## PdPtSb₄ (P2₁/c, No. 14)
r2SCAN results
volume: 23.0 Å³/atom

## TiTa₄Fe₅ (P4/mmm, No. 123)
r2SCAN results
volume: 14.1 Å³/atom

## Sc₄RuIr₂ (R3̄m, No. 166)
r2SCAN results
volume: 18.5 Å³/atom

## ZrBi (P2₁3, No. 198)
r2SCAN results
volume: 24.6 Å³/atom
experiment: ZrBi (Cmcm): volume 24.80 Å³/atom (293 K, diffraction)

## La₄Mg₅Sn₆ (Cmc2₁, No. 36)
r2SCAN results
volume: 28.9 Å³/atom

## Na4Bi2O5 (P-1)
r2SCAN results
volume: 15.6 Å³/atom

## Ta₅Pd₂ (I4/mmm, No. 139)
r2SCAN results
volume: 17.1 Å³/atom

## Ba₄RhAs (P2₁/c, No. 14)
r2SCAN results
volume: 45.3 Å³/atom

## In₂GeF₆ (P3̄m1, No. 164)
r2SCAN results
volume: 15.9 Å³/atom

## Ba₈RhPt₂Ag (P2/m, No. 10)
r2SCAN results
volume: 44.8 Å³/atom

## Ta₆W₅Al (Immm, No. 71)
r2SCAN results
volume: 16.8 Å³/atom

## GaH₂P₃O₁₀ (P2₁/c, No. 14)
r2SCAN results
volume: 11.3 Å³/atom
experiment: volume 11.26 Å³/atom (diffraction)

## Pd₂PtSe₆ (C2/m, No. 12)
r2SCAN+rVV10 results
volume: 22.3 Å³/atom

## Hf₂MnIr (P4/mmm, No. 123)
r2SCAN results
volume: 16.4 Å³/atom

## La₆InSb₂Te₃ (C2/m, No. 12)
r2SCAN+rVV10 results
volume: 34.5 Å³/atom

## FrTlO (C2/m, No. 12)
r2SCAN+rVV10 results
volume: 28.7 Å³/atom